Computed values

## Ca3NiIn3Sn2 in P-62m
r2SCAN results
cell volume per atom: 25 Å3/atom

## In2GaI5 in Cm
r²SCAN+rVV10 results
cell volume per atom: 44 Å3/atom

## CsZnCrTe3 in P21/m
r²SCAN+rVV10 results
cell volume per atom: 33 Å3/atom

## marcasite-type platinum dibismuthide
r²SCAN+rVV10 results
cell volume per atom: 26 Å3/atom
experimental value: PtBi2 (Pa-3): volume 25.08 Å³/atom (diffraction)

## NiKCs₂Br₆ in P-3m1
r²SCAN+U+rVV10 results
cell volume per atom: 37 Å3/atom

## AlGa₂Ir₂NiTi₃ in Amm2
r2SCAN results
cell volume per atom: 15 Å3/atom

## In₁₇Ba₂ in R-3m
r2SCAN results
cell volume per atom: 29 Å3/atom

## CrS₂O₈ in C2/m
r²SCAN+U+rVV10 results
cell volume per atom: 12 Å3/atom

## SnAu₆Li₅ in Immm
r2SCAN results
cell volume per atom: 16 Å3/atom

## Y3Sc in Cmcm
r2SCAN results
cell volume per atom: 31 Å3/atom

## NpNa₂F₆ in P321
r²SCAN+U results
cell volume per atom: 12 Å3/atom

## YFeNi4 in P-6m2
r2SCAN results
cell volume per atom: 14 Å3/atom